First-principles data

We ran rVV10 on MgYCo4 (space group F-43m) and found that its V/N is 14.5 Å³/atom.
When rhombohedral Al₃In₄P₂Sb₅ (space group R3m) is calculated with r²SCAN0+SOC, the V/N is 29.3 Å³/atom.
We ran MACE-MPA-0 (machine-learned potential) on orthorhombic Ag₃Al₂GaLi₃Sc₃ (space group Imm2) and found that its V/N is 17.1 Å³/atom.
We ran DFT-PBEsol on ZrNi2P2 (space group I4/mmm) and found that its V/N is 12.7 Å³/atom.
We ran SevenNet-l3i5 (machine-learned potential) on Heusler Co₂GaMn (space group Fm-3m) and found that its V/N is 11.7 Å³/atom.
We ran DFT-r2SCAN on h-InO₃Y and found that its V/N is 14.0 Å³/atom. Experiment gives it a volume of 13.86 Å³/atom (diffraction).
When NiAs-type MgSe is calculated with DFT-PBEsol, the V/N is 20.2 Å³/atom.
We ran r²SCAN+D3(BJ) on 1T-PdSe2 (space group P-3m1) (at 2 GPa) and found that its V/N is 19.1 Å³/atom. In the lab, PdSe2 (Pbca) at ambient pressure shows a volume of 21.20 Å³/atom (diffraction).
We ran r²SCAN+rVV10 on ε-MoO₃ (uniaxial strain ∥ [001]: -1.5%) and found that its V/N is 12.2 Å³/atom. Experiment gives unstrained MoO3 (Pnma) a volume of 12.69 Å³/atom (diffraction).
We ran DFT-PBEsol on thortveitite-type Ge₂O₇Sc₂ ((100) in-plane biaxial strain of +0.75%) and found that its V/N is 12.5 Å³/atom.
When trigonal ordered Mg₀.₅Zn₀.₅O (space group P3m1) is calculated with DFT (LDA), the V/N is 11.5 Å³/atom.
We ran DFT-PBEsol on tetragonal MgO (space group P4₂/mnm) (uniaxial strain ∥ [110]: -1.5%) and found that its V/N is 12.3 Å³/atom. In the lab, unstrained MgO (Fm-3m) shows a volume of 9.35 Å³/atom (300 K, diffraction).
We ran PET-OMAD-S (machine-learned potential) on trigonal C₆NbSi₅ (space group P3m1) and found that its V/N is 11.0 Å³/atom.
When trigonal Mg₂N₂Zr (space group P-3m1) (uniaxial strain ∥ [0001]: -1%) is calculated with PET-OMat-S (machine-learned potential), the V/N is 13.8 Å³/atom.
When La2PtGe3 (space group Imm2) is calculated with DFT-r2SCAN, the V/N is 23.2 Å³/atom.
When CaAgGaTe3 (space group Cm) is calculated with PET-MAD-S 1.6 (machine-learned potential), the V/N is 34.7 Å³/atom.
We ran DFT-r2SCAN on orthorhombic AuBa₄Mg₂PdSn₄ (space group Imm2) and found that its V/N is 33.4 Å³/atom.
We ran LDA+U on orthorhombic Cu₂Se₂SiTe₂Zn (space group Fmm2) (uniaxial strain ∥ [001]: -1%) and found that its V/N is 22.6 Å³/atom.
When orthorhombic Bi₂CsF₇ (space group Cmmm) (uniaxial strain ∥ [001]: -0.75%) is calculated with DFT-r2SCAN, the V/N is 19.6 Å³/atom.
We ran WC on KRbTeSe (space group P3m1) and found that its V/N is 39.6 Å³/atom.
We ran optPBE-vdW on cubic Ag₃FO₄S (space group P-43m) and found that its V/N is 14.5 Å³/atom.
When CaF2-type CoSi₂ (uniaxial strain ∥ [111]: -1%) is calculated with CHGNet 0.3.0 (machine-learned potential), the V/N is 12.8 Å³/atom. As measured, unstrained CoSi2 (Fm-3m) has a volume of 12.87 Å³/atom (diffraction).
We ran DFT-r2SCAN on trigonal Bi₂O₆Sr (space group P-31m) ((10-10) in-plane biaxial strain of +4.5%) and found that its V/N is 16.9 Å³/atom. In experiments on unstrained Bi2O6Sr (P-31m), the volume is 15.77 Å³/atom (diffraction).
We ran DFT-PBEsol on C49 Si₂Ti (space group Cmcm) (uniaxial strain ∥ [001]: +3%) and found that its V/N is 14.1 Å³/atom. Experimentally, unstrained Si2Ti (Fddd) has a volume of 14.14 Å³/atom (diffraction).
When rhombohedral ordered HgS₀.₂₅Te₀.₇₅ (space group R3m) is calculated with DFT (LDA), the V/N is 31.5 Å³/atom.
We ran TM on TiGeSi (space group F222) and found that its V/N is 14.6 Å³/atom.
We ran MACE-MPA-0 (machine-learned potential) on monoclinic Ga₂SeTe₂ (space group Cc) and found that its V/N is 31.1 Å³/atom.
When monoclinic AuCrSe₄ (space group P2/m) is calculated with DFT-PBEsol, the V/N is 21.3 Å³/atom.
When Pt3Cu (space group Cmmm) is calculated with DFT-r2SCAN, the V/N is 14.5 Å³/atom.
When tetragonal CuRu₂Zn (space group P4mm) is calculated with rev-vdW-DF2, the V/N is 13.1 Å³/atom.
When cubic HfScZn₂ (space group Fm-3m) is calculated with DFT (LDA), the V/N is 16.9 Å³/atom.
We ran DFT-r2SCAN on tetragonal Al₃CuNiPt (space group P4mm) and found that its V/N is 13.0 Å³/atom.